{"formula": "SrYRu2Ge2", "sg": "P4mm", "xc": "AM05", "volume [Å³ per atom]": 21.3}
{"formula": "Pt3Rh", "sg": "Cmmm", "xc": "AM05", "volume [Å³ per atom]": 14.5}
{"formula": "RuCu2", "sg": "P-3m1", "xc": "HISS", "volume [Å³ per atom]": 12.5}
{"formula": "Cs2NaAlBr3F3", "sg": "Fmm2", "xc": "LDA", "volume [Å³ per atom]": 24.7}
{"formula": "SrCaCu2Ga2", "sg": "P-3m1", "xc": "optB88-vdW", "volume [Å³ per atom]": 22.0}
{"formula": "Cs3RbAs4H4", "sg": "P1", "case": "at 1 GPa", "xc": "PBEsol", "volume [Å³ per atom]": 24.7}
{"formula": "Nb3Mn2Pd", "sg": "P4/mmm", "xc": "SevenNet-0 (machine-learned potential)", "volume [Å³ per atom]": 15.4}
{"formula": "MgBeGe2Sb4", "sg": "I-4", "xc": "MACE-MPA-0 (machine-learned potential)", "volume [Å³ per atom]": 28.9}
{"formula": "Rh3PtAl4", "sg": "Pmmm", "xc": "r2SCAN", "volume [Å³ per atom]": 13.5}
{"formula": "SeOF2 (seleninyl fluoride)", "sg": "P2_1/m", "case": "at a pressure of 2 GPa", "xc": "r²SCAN+D3(BJ)", "volume [Å³ per atom]": 14.1, "experimental value": "SeOF2 (Pca21) at ambient pressure: volume = 16.44 Å³/atom (diffraction)"}
{"formula": "Ba4TeSe3", "sg": "R-3m", "xc": "PBEsol", "volume [Å³ per atom]": 36.7}
{"formula": "AgCuO2", "sg": "Pmmm", "xc": "LDA", "volume [Å³ per atom]": 12.1, "experimental value": "AgCuO2 (R-3m): volume = 12.39 Å³/atom (diffraction)"}
{"formula": "TaN", "sg": "P63/mmc", "xc": "optB88-vdW", "volume [Å³ per atom]": 10.8, "experimental value": "volume = 9.89 Å³/atom (diffraction)"}
{"formula": "Ag2Ga2GeO6", "sg": "C2/m", "case": "at a pressure of 9 GPa", "xc": "r2SCAN", "volume [Å³ per atom]": 11.4}
{"formula": "GaSb", "sg": "R-3m", "case": "+1% uniaxial strain along [0001]", "xc": "r2SCAN", "volume [Å³ per atom]": 29.3}
{"formula": "Mo5Pt", "sg": "Cmmm", "xc": "r2SCAN", "volume [Å³ per atom]": 15.6}